First-principles data

Formula, Space group, System, Functional, Mean atomic volume [Å3/atom], lab value
Zn6S2Se3Te, "Cm, no. 8", -2.4% uniaxial strain along [010], Stillinger-Weber (force field), 22.6, -
HfWSe5, "Pmn2_1, no. 31", at 2.5 GPa, PET-MAD-S 1.6 (machine-learned potential), 29.1, -
ScGaN2, P3m1, -, DFT (LDA), 12.5, -
zirconium titanate, "I-4m2, no. 119", -, CHGNet 0.3.0 (machine-learned potential), 13.3, -
Nb3Zr2N5, "R-3m, no. 166", -, DFT (LDA), 10.8, -
Ti2CSi, "Pmmn, no. 59", -, DFT (PBE), 13.3, -
Li2HgGa2As, P3m1, -, PET-OMAD-S (machine-learned potential), 18.8, -
AlB3N4, "Imm2, no. 44", -, r2SCAN+D3(BJ), 9.9, -
antifluorite dimagnesium silicide, -, -, AM05, 21.4, volume 21.22 Å³/atom (diffraction)
GeSi4C4Sn, "P3m1, no. 156", -1.6% biaxial strain in the (11-20) plane, GFN1-xTB (tight binding), 13.1, -
bcc elemental chromium, -, at 6 GPa, DFT (r2SCAN), 11.0, Cr (Im-3m) at ambient pressure: volume 11.99 Å³/atom (diffraction)
Ta4VC5, R-3m, -, DFT (r2SCAN), 10.7, -
indium antimonate, "P3_121, no. 152", -, MACE-MPA-0 (machine-learned potential), 19.0, -
TaSiGe2, "P3m1, no. 156", -, DFT (PBE), 23.5, -
Cs3Mn2NiF9, "R-3m, no. 166", -, PBE+U, 18.3, -
TiPdSi2, Pmc21, +0.5% biaxial strain in the (100) plane, DFT (PBEsol), 14.6, -
CoAl2, "Cmmm, no. 65", -, DFT (r2SCAN), 12.5, -
potassium metatantalate, "R3m, no. 160", -, PET-OMat-S (machine-learned potential), 13.1, "KTaO3 (Pm-3m): volume 12.69 Å³/atom (298 K, diffraction)"
Ga3AlSbPAs2, "Pm, no. 6", -1.5% biaxial strain in the (001) plane, DFT (PBEsol), 22.9, -
MgZnO2, "P3m1, no. 156", -, SevenNet-0 (machine-learned potential), 12.3, -
GdMn4Al8, "I4/mmm, no. 139", -, PBE+U, 15.2, -
CsFe2O3, "C2/m, no. 12", -, PBE+U, 18.9, -
Ta4GeC3, "P-43m, no. 215", +0.5% uniaxial strain along [001], DFT (LDA), 15.6, -
TaVO5, P21/m, -, MACE-MPA-0 (machine-learned potential), 13.4, TaVO5 (Pnma): volume 16.19 Å³/atom (diffraction)